Calculated properties

Q: What does AM05 give for a neutral N vacancy (site 2 of 6) in In3Ga2AlN6 (P3m1) (36-atom cell) (remark: doubtful)?
A: The M_tot per cell is 0.000 μ_B and the largest atomic spin magnetic moment is 0.000 μ_B.

Task: estimate the PET-MAD-S 1.6 (machine-learned potential) result for a neutral S vacancy (V_S) in Cd4SSe2Te (P3m1) (32-atom cell, from the pure elements).
Answer: formation energy E_f 2.99 eV

Q: What does HSE06 give for a (100)-oriented Ga3PSb2 surface (I-4m2) (8.5 Å film)?
A: The electron affinity is 3.93 eV.

Task: estimate the PBE result for Sc4AlInN6 (C2).
Answer: average electron effective mass 0.42 m₀

Task: estimate the PBEsol result for a (100)-oriented InGaN2 surface (Pmn21) (8.5 Å film).
Answer: calculated Eg 0.72 eV
In the lab, In0.5Ga0.5N (alloy, wurtzite, P63mc) shows a band gap of 1.75 eV (film, 295 K, optical absorption).

Q: What does r2SCAN give for TiNbRu4Al2 (R-3m)?
A: The cell length a is 4.316 Å and the c-axis lattice parameter is 21.14 Å.

Q: What does r2SCAN+rVV10 give for a (010)-oriented NiAgCu2 surface (P21/m) (6.6 Å film)?
A: The electron work function is 4.40 eV.

Task: estimate the PBEsol result for a (110)-oriented Fe2Ni surface (Cmme) (4.6 Å film).
Answer: magnetization M 2.01 μB/atom

Q: What does PBE+D3(BJ) give for an ultrathin sheet of ZrSnSe4 (C2/m) (4 layers)?
A: The mean distance to the closest neighbouring atom is 2.701 Å, the thickness d from the bottommost to the topmost atom is 21.25 Å and the mean interlayer spacing ⟨d⟩ is 6.014 Å.

Q: What does PBEsol give for a (010)-oriented In2AlP3 surface (Cc) (12.2 Å film)?
A: The E_surf is 0.83 J/m².

Q: What does HSE06@PBE give for a neutral Se-on-Te antisite (next to 1 Bi and 2 In) in a sheet of Bi2InSbTe3Se3 (20-atom cell) (remark: doubtful)?
A: The electron affinity is 4.64 eV.

Q: What does r2SCAN give for MgCd2Se2S (P21)?
A: The V/N is 26.7 Å^3/atom.